| Crystal | Symmetry | Case | Functional | Remark | Formation energy [eV atom⁻¹] | observed |
|---|---|---|---|---|---|---|
| zinc diarsenide | I4122, no. 98 | - | PET-MAD-S 1.6+D3(BJ) (machine-learned potential) | - | -0.12 | ZnAs2 (P21/c): formation enthalpy -7.6 kcal/mol (298 K) |
| TiRhCu2Ni2 | Imm2, no. 44 | superlattice, 1/1 stacking | WC | - | -0.22 | - |
| lautite (CuAsS) | Pnma | - | MACE-MPA-0 (machine-learned potential) | - | -0.18 | formation enthalpy -64.3 kJ/mol (at 298 K, by electromotive force measurements) |
| Ti3Zn | Pm-3m, no. 221 | - | DFT-HSE06 | doubtful: it includes the strain energy of another functional's geometry | -0.04 | - |
| Ni3Sb | P63/mmc, no. 194 | - | SCAN | doubtful: it includes the strain energy of another functional's geometry | -0.10 | Ni3Sb (δ, Pmmn): formation enthalpy -75.3 kJ/mol |
| Ti2Ru3Bi2 | R3m, no. 160 | - | DFT-r2SCAN | - | -0.27 | - |
| LaYIr2AlGa2 | Cm, no. 8 | superlattice, 2/2 stacking | MACE-MPA-0 (machine-learned potential) | - | -0.77 | - |
| ordered Al0.5Ga0.5Te | P4/mmm, no. 123 | superlattice, 3/3 stacking | DFT-PBEsol | - | -0.23 | - |